rock-salt ytterbium monosulfide by r2SCAN+rVV10 -> volume 21 Å³ per atom [expt.: volume = 22.87 Å³/atom (diffraction)]
HfTaCAs in P-3m1 by r²SCAN -> formation energy -0.9 eV per atom
CuNbCl3F3 in R3 by r2SCAN+D4 -> net magnetic moment 0.0 μB per atom
NaHSe in R3m by GGA-PBE -> calculated least direct gap 2.40 eV
O$_{12}$Tl$_{6}$U in R-3, rhombohedral by HSE -> calculated least direct gap 1.58 eV
KLaSe2 in R-3m by Slack's formula on r2SCAN+rVV10's elastic constants -> lattice thermal conductivity at 300 K by Slack's formula 6.6 W/(m K)
Si (silicon) in Ia-3, cubic by r²SCAN -> density 2.54 g/cm³, energy above competing phases 187 meV/atom, states at Fermi level 0.04 per eV per atom [expt.: density = 2.559 g/cm³ (Si-III (gamma), cubic, metastable, after pressure release)]
B$_{2}$Ir$_{5}$MgZn$_{2}$ in P4/mbm, tetragonal by r²SCAN -> volume 13 Å³ per atom
H$_{2}$Lu$_{3}$Si$_{4}$ in P-62m, hexagonal by r²SCAN -> density 7.29 g/cm³, cohesive energy 4.51 eV/atom, states at Fermi level 0.43 per eV per atom
BiSn2Te2 in I4/mmm, temperature: 800 by PET-MAD, by heating in classical dynamics -> temperature of its mean structure's first change of symmetry in dynamics under a universal potential 75 K
HfNiP in Pnma, orthorhombic by r²SCAN -> net magnetic moment 0.0 μB per atom
AgBiI$_{2}$Te in P3m1, trigonal by vdW-DF3-opt2 -> volume 37 Å³ per atom